1. Co<sub>2</sub>PdPtSi<sub>2</sub>Ge<sub>2</sub> (Pm): MACE-MPA-0 (machine-learned potential) formation energy -0.45 eV per atom
2. ZnAg (C2/m): DFT-PBEsol mean distance from Zn to its 12 nearest neighbours 2.794 Å, mean distance from Ag to its 12 nearest neighbours 2.822 Å
3. ordered Sn<sub>0.375</sub>Si<sub>0.125</sub>Ge<sub>0.5</sub> (P3m1), neutral Sn vacancy (VSn) (site 1 of 3), cell size N<sub>atoms</sub> = 32: DFT (LDA) density of states within about 0.4 eV of the Fermi level 0.242 states/eV per atom
4. ordered HfGe<sub>0.5</sub>Si<sub>0.5</sub>O<sub>4</sub> (I-4), neutral O vacancy (VO) (next to 1 Ge), cell size N<sub>atoms</sub> = 24: DFT-PBE calculated widest gap near the Fermi level 3.089 eV, calculated gap between filled and empty levels 3.089 eV
5. tungsten phosphide (P-6m2), neutral native P interstitial (P<sub>i</sub>), supercell of 36 atoms, under phosphorus-rich conditions: DFT (r2SCAN) formation energy 5.66 eV
6. hafnium silicate (Cmmm): SevenNet-l3i5 (machine-learned potential) volume 10.3 Å³ per atom; vs experiment: HfSiO4 (I41/amd): volume = 10.73 Å³/atom (diffraction)
7. fcc copper, (001) facet, d<sub>slab</sub> = 8.9 Å: MACE-MPA-0 (machine-learned potential) surface energy 1.42 J/m²; vs experiment: Cu (Fm-3m): mean surface energy = 1.67 J/m² (near melting point)
8. KCu4S3 (P4/mmm), C substituting for S (4-fold site), 1 in 12: DFT (LDA) density of states within about 0.4 eV of the Fermi level 0.446 states/eV per atom
9. ordered In<sub>0.5</sub>Ga<sub>0.5</sub>Se<sub>0.5</sub>Te<sub>0.5</sub> (P3m1): PBE+D3(BJ) (remark: without LO-TO splitting) highest zone-center phonon 251 cm⁻¹
10. Ga3Al2As5 (R3m), neutral Al vacancy (site 2 of 2), 40-atom cell, from the pure elements: DFT (r2SCAN) (remark: doubtful: it includes the strain energy of another functional's geometry) formation energy 4.41 eV
11. B33 NiZr (Cmcm), (001) facet, d<sub>slab</sub> = 8.1 Å: SCAN work function 3.99 eV
12. ordered Si<sub>2.25</sub>Ge<sub>0.75</sub>N<sub>4</sub> (P1), neutral N vacancy (VN) (site 7 of 16), 28-atom simulation cell, with respect to the elemental phases: MACE-MPA-0 (machine-learned potential) formation energy 3.78 eV
13. rhombohedral chromium(III) chloride (R-3): hybrid DFT (HSE06) magnetic moment 0.75 μB per atom; vs experiment: saturation moment per atom = 0.75 μB (rhombohedral low-temperature phase, in a saturating field, 2 K, magnetization)
14. LaYNb2O8 (C2): DFT-PBEsol (remark: doubtful) electron effective mass 1.26 electron masses
15. Zn<sub>2</sub>MgO<sub>3</sub>, slab model of the (010) surface, t<sub>film</sub> ≈ 15 Å, surface ∥ parent {110}_cubic, outermost Zn → Cd: hybrid DFT (HSE06) ionization energy 6.03 eV
16. Al<sub>4</sub>CoIr (P4/mmm), neutral Ir vacancy (VIr), 24-atom simulation cell, with respect to the elemental phases: DFT-PBEsol formation energy 3.00 eV
17. Ru<sub>2</sub>Rh (P-3m1): DFT-PBE formation energy 0.05 eV per atom
18. SnGeSiN<sub>4</sub> (Pm), vanadium substituting for Sn (site 1 of 2), 1 of 4 replaced: DFT-PBE lattice constant a 8.054 Å, lattice constant b 3.127 Å, lattice constant c 8.148 Å, mean distance from the doped site to its 4 nearest neighbours 1.869 Å, change in volume per atom -0.988 %
19. SnPbS<sub>2</sub> (R-3m), (10-10) facet, d<sub>slab</sub> = 3.6 Å: DFT-PBE mean distance to the nearest neighbour 2.609 Å, distance between the film's outermost nuclei 4.230 Å, shortest distance between two atoms 2.474 Å
20. PbAl<sub>2</sub>GeI<sub>2</sub> (P3m1), 2D sheet, 1 layer thick: DFT (LDA) density of states within about 0.2 eV of the Fermi level 0.315 states/eV per atom
21. PtCoSi<sub>2</sub> (Pmc2<sub>1</sub>), In substituting for Si (InSi) (next to 4 Co, 2 Pt and 2 Si), 25% In-doped: PW91 density of states within about 0.4 eV of the Fermi level 0.491 states/eV per atom
22. AgMg (Pm-3m), (110) facet, d<sub>slab</sub> = 11.4 Å: r²SCAN+D3(BJ) (remark: doubtful) density of states within about 0.2 eV of the Fermi level 0.297 states/eV per atom
23. GeBiTe<sub>2</sub> (R-3m), (11-20) facet, d<sub>slab</sub> = 6.2 Å: PET-OMAD-S (machine-learned potential) surface energy 0.48 J/m²
24. rutile magnesium fluoride (P4<sub>2</sub>/mnm): PET-MAD-S 1.6 (machine-learned potential) volume 10.8 Å³ per atom; vs experiment: volume = 10.88 Å³/atom (diffraction)